Simulation summary

[LDA] hexagonal PtSc6Se2 (P-62m): atomic volume = 18.9 Å3/atom
[r2SCAN+D3(BJ)-ATM] orthorhombic PdSr2O4 (Pbam): atomic volume = 14.1 Å3/atom
[PET-OMat-S (machine-learned potential)] trigonal Cu2Ir (P-3m1): atomic volume = 13.0 Å3/atom
[HSE06] monoclinic Ga2CuAgTe2Se2 (C2): atomic volume = 26.4 Å3/atom
[r2SCAN] monoclinic HgAg2GeSTe3 (Cm): atomic volume = 29.8 Å3/atom
[PBEsol] monoclinic Fe4As4Sb3P (Cm): atomic volume = 16.1 Å3/atom
[PBEsol] tetragonal Ag2Y8CdMg5 (I4/mmm): atomic volume = 25.3 Å3/atom
[r2SCAN] orthorhombic Ga3AlZn2Cu4 (Pmm2): atomic volume = 14.4 Å3/atom
[MACE-MPA-0 (machine-learned potential)] ZnSnO3 (R-3c): atomic volume = 11.9 Å3/atom
[SevenNet-0 (machine-learned potential)] Fe6BSiGe (P-6): atomic volume = 10.9 Å3/atom
[vdW-DF2] rhombohedral GaInSSe2 (R3m): atomic volume = 27.9 Å3/atom
[MACE-MPA-0 (machine-learned potential)] Sr2Te3Se (P1): atomic volume = 35.5 Å3/atom
[PBEsol] tetragonal Mg4Rb3CsP4 (I4mm): atomic volume = 26.7 Å3/atom
[PBEsol] triclinic Sn2CuLa8 (P-1): atomic volume = 30.0 Å3/atom
[r2SCAN] orthorhombic AlNiLaMg (Cmc21): atomic volume = 20.4 Å3/atom
[r2SCAN] hexagonal Al3AuRh2Zr3 (P-62m): atomic volume = 17.7 Å3/atom
[r2SCAN+D4] rhombohedral BiSbSeTe2 (R-3m): atomic volume = 32.2 Å3/atom
[PBEsol] cubic IrBa2O6 (Fm-3m): atomic volume = 14.6 Å3/atom
[MACE-MPA-0 (machine-learned potential)] monoclinic Rh2OsFeLa4Si8 (Cm): atomic volume = 18.9 Å3/atom
[PET-OMAD-S (machine-learned potential)] monoclinic Cd4Mg2S5Te (Cm): atomic volume = 25.5 Å3/atom
[PBEsol] tetragonal InAu2Hf2 (P42/mnm): atomic volume = 19.5 Å3/atom
[r2SCAN] tetragonal Co4Mn (I4/m): atomic volume = 11.4 Å3/atom
[r2SCAN] monoclinic AlTa2Hf3C2 (Cm): atomic volume = 16.1 Å3/atom
[r2SCAN] tetragonal ZnCa2N2 (I4/mmm): atomic volume = 16.1 Å3/atom [expt.: volume 16.26 Å³/atom (diffraction)]
[HSE06] monoclinic Ca5As4P4 (C2/m): atomic volume = 24.0 Å3/atom
[PBEsol] monoclinic Au2Ni (C2/m): atomic volume = 14.8 Å3/atom
[r2SCAN+SOC] tetragonal PtCaBa (P4/nmm): atomic volume = 31.1 Å3/atom
[PBEsol] MnAu4Ag (P4/mmm) (remark: not the ground state): atomic volume = 16.6 Å3/atom
[r2SCAN] bcc V: atomic volume = 13.3 Å3/atom [expt.: volume 13.86 Å³/atom (diffraction)]
[r2SCAN] monoclinic Al3Cu8 (C2/m): atomic volume = 12.1 Å3/atom
[PBEsol] trigonal MnLiKCl6 (P312): atomic volume = 25.6 Å3/atom
[PBEsol] monoclinic PdNi2Si4 (Cm): atomic volume = 13.5 Å3/atom